Computed values

Cu2HgO4Si (Pmn2_1, no. 31), uniaxial strain ∥ [010]: -2.25% | HSE | computed bandgap 0.2 eV
Ba2Cd2Cu2Te5 (P1, no. 1), pressurized to 1.5 GPa | HLE16 | computed bandgap 1.7 eV
TaRhAuZn (I-4m2) | OFR2 | computed bandgap 0.0 eV
Pd3Ni3GeSi5 (P4mm) | MGGAC | computed bandgap 0.0 eV
HfIr6Sn (Amm2, no. 38) | r²SCAN | computed bandgap 0.0 eV
Pt2Se3Te3V (P3m1, no. 156) | PBEsol+DMFT | computed bandgap 0.0 eV
rock-salt yttrium monotelluride (Fm-3m, no. 225) | HSE | computed bandgap 0.0 eV; vs expt.: band gap 0 eV (a metal, no gap)
Hf4S5Se5Ti (P3m1, no. 156), biaxial ε∥ = +1%, (0001) plane | rVV10 (remark: doubtful: the gap is so narrow that the bands may be crossed or inverted) | computed bandgap 0.1 eV
GdHO2 (P2_1/m, no. 11) | HSE | computed bandgap 5.4 eV
As2Ba3BiNa3 (P-62m, no. 189) | DD-r2SCANH | computed bandgap 1.6 eV
AlGaIn2N4 (Imm2, no. 44), biaxial ε∥ = -1%, (001) plane | HSE | computed bandgap 1.4 eV
CsYHgSe3 (Cmcm), +0.75% uniaxial strain along [010] | M08-HX | computed bandgap 4.6 eV; vs expt.: unstrained CsYHgSe3 (Cmcm): band gap 2.54 eV (single crystal, (001) face, single-crystal optical absorption)
BeHg3SeTe3 (Amm2), at 1 GPa | r²SCAN (remark: doubtful: the gap is so narrow that the bands may be crossed or inverted) | computed bandgap 0.1 eV
BCu2Pd6 (Fm-3m, no. 225), biaxial ε∥ = +3%, (001) plane | HSE | computed bandgap 0.0 eV
Ca3Sn2O7 (I4/mmm), on the lattice of Ca3V2O7 | HSE | computed bandgap 6.2 eV
BaPd2Cd (Pmmn), on the lattice of BaPd2Ga | HSE | computed bandgap 0.0 eV
InGaP2 (P3m1), +1.5% biaxial strain in the (0001) plane | HSE | computed bandgap 1.3 eV; vs expt.: unstrained InGaP2 (phase not stated): band gap 1.8 eV
SrHOF (P63mc) | mBEEF | computed bandgap 5.6 eV
Ag2CaS4Si (Pmn2_1, no. 31) | HSE | computed bandgap 3.0 eV
Na2AlGaTe4 (Pc), on the lattice of Cu2AlGaTe4 | HSE | computed bandgap 2.0 eV
SiN2 (Pa-3), +2.4% biaxial strain in the (001) plane, other dimensions held | HSE | computed bandgap 6.5 eV
ordered VSe1.75S0.25 (P3m1, no. 156), magnetic ordering: ferromagnetic | LDA | computed bandgap 0.0 eV
AlCa2LiSe4 (I-4, no. 82) | sX-LDA | computed bandgap 3.5 eV
Ir3Mn (I4/mmm, no. 139), parallel spin configuration | HISS | computed bandgap 0.0 eV